DFT results

| formula | symmetry | case | theory | remark | result | observed |
|---|---|---|---|---|---|---|
| AlGa2NSb2 | I-4m2, No. 119 | - | GGA-PBEsol | - | average DOS within approximately ±0.2 eV of the Fermi level 0.350 states/eV per atom | - |
| AgLi2AsS4 | I-42m | - | PET-OMAD-S (machine-learned potential) | - | heat of formation -0.58 eV atom⁻¹ | - |
| RhYP | P-62m, No. 189 | - | MS-PBEl | - | average DOS within approximately ±0.2 eV of the Fermi level 0.671 states/eV per atom | - |
| Ca3SrS4 | Cmmm, No. 65 | - | BEEF-vdW | without LO-TO splitting | maximum zone-center phonon frequency (no LO-TO splitting) 266 cm^-1 | - |
| CdCa2Sr | P4mm, No. 99 | - | r²SCAN | - | ρ 3.038 g/cc; mean nearest-neighbour (NN) spacing 3.508 Å; a 4.003 Å; c lattice constant 9.560 Å; mean Cd-site bond distance (CN = 8) 3.402 Å | - |
| Al6Si5 | R-3c, No. 167 | - | r²SCAN | - | direction-averaged hole mass m_h (harmonic mean) 0.355 m_0 | - |
| Al5P2As3 | C2, No. 5 | - | GGA-PBEsol | - | direction-averaged hole mass m_h (harmonic mean) 0.281 m_0; VRH shear modulus G 41.93 GPa; E_VRH 106.7 GPa; Hill-averaged Poisson ratio 0.272; empirical Vickers hardness estimate 6.331 GPa | - |
| BiSO | I4/mmm | - | SevenNet-0 (machine-learned potential) | - | VRH shear modulus G 20.00 GPa; E_VRH 55.62 GPa; C11 131.5 GPa; C12 88.04 GPa; C13 60.70 GPa; C33 99.02 GPa | - |
| Al3P2As | I-4m2, No. 119 | - | PET-OMat-S (machine-learned potential) | without LO-TO splitting | maximum zone-center phonon frequency (no LO-TO splitting) 432 cm^-1 | - |
| α-quartz SiO2 | P3221 | - | PET-OMAD-S (machine-learned potential) | - | atomic volume 12.9 Å^3/atom | volume 12.56 Å³/atom (diffraction) |
| CoIr2Ba | R3m, No. 160 | - | MACE-MPA-0 (machine-learned potential) | - | C44 12.30 GPa; Hill-averaged Poisson ratio 0.328 | - |
| Ga2ZnAgBa | I-4m2, No. 119 | - | HSE | - | C33 72.14 GPa; C44 31.41 GPa; Hill-averaged Poisson ratio 0.270; longitudinal wave velocity of the polycrystalline aggregate 3.650 km s⁻¹; polycrystalline transverse sound velocity 2.047 km s⁻¹; θ_D from the mean sound velocity 237.8 K | - |
| ZnHgRb2F6 | Fm-3m, No. 225 | - | PBEsol+D3 | - | heat of formation -2.32 eV atom⁻¹ | - |
| Na2ScInBr6 | R3 | - | DFT-LDA | - | atomic volume 28.8 Å^3/atom | - |
| SnGeSi4 | I-4m2, No. 119 | biaxial ε_∥ = -2.25%, (001) plane | r2SCAN0 | - | theoretical E_gap 1.38 eV | - |
| InAuTe2 | P1, No. 1 | ε_biax = +1.6% in the (001) plane, all other strains zero | r²SCAN | - | E_strain 3.075 meV atom⁻¹; mean biaxial stress (tension positive) 0.905 GPa | - |
| Ca3La4O9 | R32 | - | r²SCAN | - | atomic volume 17.5 Å^3/atom | - |
| CaNiRuGe2 | I-4m2 | - | r²SCAN | - | phonon-limited in-plane resistivity ρ_ab at room temperature 18.73 μΩ·cm; phonon contribution to the c-axis resistivity at room temperature 12.15 μΩ·cm; electron-phonon coupling parameter 0.221; electron mean free path λ (300 K) 11.59 nm | - |
| Sc2Si4O11 | P-1 | - | sX-LDA | - | theoretical E_gap 5.78 eV | - |
| Cs3SeO4H | P-43m, No. 215 | - | GGA-PBEsol | - | CBM effective mass 0.70 m_0 | - |
| MnCo2Al | Fm-3m | +2.4% biaxial strain in the (111) plane | CHGNet 0.3.0 (machine-learned potential) | without LO-TO splitting | maximum zone-center phonon frequency (no LO-TO splitting) 319 cm^-1 | - |
| SnIrHfLi | F-43m, No. 216 | - | GGA-PBEsol | - | direction-averaged hole mass m_h (harmonic mean) 0.636 m_0; VRH shear modulus G 81.20 GPa; E_VRH 207.7 GPa; C11 225.3 GPa; C12 122.0 GPa | - |
| Al4NP2Bi | P-4m2, No. 115 | - | HSE | - | heat of formation -0.41 eV atom⁻¹ | - |
| Ga4AgCuAs2Te4 | C222, No. 21 | - | rSCAN | doubtful: it includes the strain energy of another functional's geometry | energy of mixing ΔE_mix (reference states: CuGa2AsTe2 and AgGa2AsTe2, both in space group I-4m2) 7.219 meV atom⁻¹ | - |